DFT results

Formula  Space group  System  Functional  Remark  Result  experimental value
cobalt platinum silicide Co3PtSi4  R3  -  MACE-MPA-0 (machine-learned potential)  -  volume 12 Å³ per atom  -
iron cobalt boride FeCo2B  Pnma  Mn_{Fe} center, doped with 12.5% manganese  LDA  -  density of electronic states g(E) within roughly 0.4 eV on either side of the Fermi level 1.025 states/eV per atom; near-EF spin polarization -38.68 %; total magnetization of the cell 34.09 μB; maximum local spin moment 2.475 μB  -
Cd3S2Se  P3m1  Ga_{Cd} center (site 5 of 6), on 1 of 18 sublattice sites  GGA-PBE  -  lattice parameter a 4.243 Å; lattice parameter c 20.81 Å; change in cell volume per atom -0.153 %  -
2H-SiC  P63mc  Ga substituting for Si, 1 in 18  r²SCAN  doubtful: it includes the strain energy of another functional's geometry  substitution energy 2.6 eV  -
MoRe3S3Se2Te3  Cm  -  PBE+D3(BJ)  -  volume 20 Å³ per atom  -
Ca2Rb2AsSb  P4mm  V_{Ca}^0 center, 24-atom supercell at +1.5% (001) epitaxial strain  PBE+D3  -  total magnetization of the cell 2 μB; maximum local spin moment 0.435 μB  -
La2AlGaSe6  R3  -  HSE06  -  calculated band-gap energy 2.8 eV  -
Pt-Cu compound PtCu3  C2/m  (010) surface, 5.4 Å thin film  GGA-PBEsol  doubtful  density of electronic states g(E) within roughly 0.2 eV on either side of the Fermi level 0.401 states/eV per atom  -
aluminum gallium nitride AlGa3N4  P-43m  -  r²SCAN+D3(BJ)  -  bulk modulus B0 208 GPa  -
potassium indium sulfide KInS2  R-3m  (11-20) surface, 3.9 Å thin film  HSE06@PBE  -  ionisation energy 6.0 eV  -
KAg2AsO4  I-42m  -  revPBE+D3(BJ)  -  calculated Eg^dir 1.331 eV  -
AlGa3As2Sb2  P3m1  V_{Sb}^0 center (site 2 of 2), 32-atom simulation cell, with respect to the elemental phases  GGA-PBEsol  doubtful: it includes the strain energy of another functional's geometry  energy of formation 1.8 eV  -
MgZnO2  Cm  (010) surface, 8.3 Å film  GGA-PBE  -  calculated band-gap energy 2.1 eV  MgZnO2 (alloy, P63mc): band gap = 4.5 eV (film)
Ge2Si(001) slab  C2/c  hydrogen-terminated film, 9.7 Å thick  r²SCAN  -  γ (relative to bulk and molecular H2) 0.223 J/m2  -
Ru-Ir compound RuIr  R-3m  (11-20) surface, 6.7 Å thin film  GGA-PBEsol  -  mean nearest-neighbour (NN) spacing 2.566 Å; slab thickness between the outermost nuclei 5.107 Å; minimum nearest-neighbour distance 2.547 Å  -
beryllium zirconium boride BeZrB  -  (11-20) film, approximately 8 Å thick, indexed in the unit cell of the ordered structure  r²SCAN  -  calculated band-gap energy 0.0 eV  -